- SrPtGe (#198), (001) slab, film 6.6 angstroms in thickness: PBEsol work function 3.4 eV
- ZrTaW2C4 (P21/m), (010) surface, 7.8 Å film: r²SCAN work function 4.0 eV
- Ta2NbIn2Se6 (#155), (10-11) slab, film 5.1 angstroms in thickness: r²SCAN work function 4.5 eV
- MnNi3Ga2 (#164), (10-10) slab, film 10.5 angstroms in thickness: r²SCAN work function 4.7 eV
- Ta2Mn3Si (#194), (10-10) slab, film 8.3 angstroms in thickness: PBEsol work function 4.6 eV
- CaTaN2 (R-3m), (10-10) surface, 5.4 Å film: HSE03+SOC work function 3.7 eV
- LaPdSb2 (#129), (100) slab, film 8.9 angstroms in thickness: HSEsol work function 3.9 eV
- Co3AuSn2 (#164), (10-10) slab, film 7.5 angstroms in thickness: r²SCAN work function 4.6 eV
- V4NiGa (#65), (100) slab, film 9.8 angstroms in thickness: r2SCAN+rVV10 work function 4.6 eV
- PtTa2Se6 (#12), atomically thin sheet, 2L: mBEEF (remark: doubtful) work function 5.3 eV
- Ag3ZnIn3 (P63/mmc), (0001) surface, 4.5 Å film: PBEsol work function 4.1 eV
- TaSe2 (#64), atomically thin sheet, 1L: TM work function 5.4 eV; vs experiment: TaSe2 (P63/mmc): work function 5.5 eV (film, 4 layers, in-situ ultraviolet photoemission)
- ScZrSe, film with its surfaces parallel to the (101) planes, slab thickness of about 10 Å, indexed in the ordered cell, Sc atoms nearest the surface replaced with Y: PBEsol work function 3.3 eV
- ScNi2P2 (#139), (100) slab, film 3.7 angstroms in thickness: HSE06 work function 4.1 eV
- ZrRhAs (#62), (010) slab, film 3.9 angstroms in thickness: r²SCAN work function 4.2 eV
- Ru4AuAl5 (P4/mmm), (101) surface, 8.9 Å film: MS-B86bl work function 3.7 eV
- pyrite PdN2 (#205), (001) slab, film 7.3 angstroms in thickness: vdW-DF-C09 (remark: doubtful) work function 4.4 eV
- TiRhSi, film with its surfaces parallel to the (100) planes, thickness ≈ 12 Å, Nb substituted for the outermost Ti: r²SCAN (remark: doubtful) work function 3.5 eV
- TiTa2Nb2 (C2/m), (100) surface, 13.4 Å film: SG4 work function 3.8 eV
- Sr2Au2PAs (#187), (11-20) slab, film 6.6 angstroms in thickness: optB88-vdW (remark: doubtful) work function 4.1 eV
- RhAuSn2 (#164), (10-10) slab, film 10.8 angstroms in thickness: HSE06 work function 4.4 eV
- Y2ScGa6 (P6/mmm), (10-10) surface, 19.0 Å film: LDA work function 4.4 eV
- Ca3Pd, film with its surfaces parallel to the (010) planes, thickness ≈ 10 Å, La substituted for the outermost Ca: r²SCAN work function 2.7 eV
- TiSnS3Se, neutral S vacancy (site 4 of 6) in a sheet, 36-atom cell: PBEsol (remark: doubtful) work function 5.4 eV
- CoPd3 (I4/mmm), (100) surface, 3.8 Å film: HSE06 work function 4.5 eV
- Zr2Ni4GaSb (P-3m1), (10-10) surface, 3.6 Å film: PBEsol work function 3.7 eV
- La3GeS2 (#164), (11-20) slab, film 8.5 angstroms in thickness: HSE06 work function 2.8 eV
- UPd2Ge2 (#139), (100) slab, film 4.1 angstroms in thickness: LDA (remark: not the ground state) work function 4.6 eV
- YNi4ZnSn2 (#166), (11-20) slab, film 8.4 angstroms in thickness: LDA work function 4.3 eV
- Ti2AlN (#194), (10-10) slab, film 12.8 angstroms in thickness: LDA work function 3.7 eV
- AlAsO4 (#65), (100) slab, film 15.0 angstroms in thickness: r2SCAN+rVV10 work function 7.9 eV
- Y3CuZn2 (#123), (101) slab, film 13.2 angstroms in thickness: LDA work function 3.7 eV